Calculated properties

According to HSE12s, NiAs-type titanium arsenide (+4.5% shear strain between [11-20] and [1-100]) has a calculated bandgap of 0.00 eV.
According to DFT-LDA, monoclinic La1 O8 Ta2 Y1 (P2, monoclinic) (-2.4% biaxial strain in the (001) plane) has a calculated bandgap of 3.91 eV.
At the BLYP level, YAu4In (Cmmm) shows a calculated bandgap of 0.00 eV.
According to HSE, tetragonal Al2 Se5 (I4/m, tetragonal) (-1% uniaxial strain along [100]) has a calculated bandgap of 2.34 eV.
According to LAK, monoclinic Pb3 Se4 Sn1 (C2/m, monoclinic) (on the lattice of Pb3SnS4) has a calculated bandgap of 0.48 eV.
At the r2SCAN+SOC level, MgTiAu2 (P63/mmc) (on the lattice of MgScAu2) shows a calculated bandgap of 0.00 eV.
According to evGW0@r2SCAN, monoclinic zinc tungstate (ZnWO4) (P2/c, monoclinic) (+2.4% uniaxial strain along [001], other dimensions held) has a calculated bandgap of 4.87 eV.
Experimentally, unstrained Au (Fm-3m) has a band gap of 0 eV (a metal, no gap). At the HSE level, face-centered cubic gold (+3% uniaxial strain along [001], other dimensions held) shows a calculated bandgap of 0.00 eV.
According to HSE, In2Al4P3As3 (P3m1) has a calculated bandgap of 1.37 eV.
At the HSE level, orthorhombic Al2 Cu1 Ga1 La1 (Fmm2, orthorhombic) shows a calculated bandgap of 0.00 eV.
At the HSE level, tetragonal Cd2 Pb1 S2 Te1 (I-4m2, tetragonal) (on the lattice of Cd2HgS2Te) shows a calculated bandgap of 1.53 eV.
According to GGA-PBEsol, tetragonal Al1 N2 Sc1 (P4/nmm, tetragonal) (at 3 GPa) (remark: doubtful: the gap is so narrow that the bands may be crossed or inverted) has a calculated bandgap of 0.09 eV.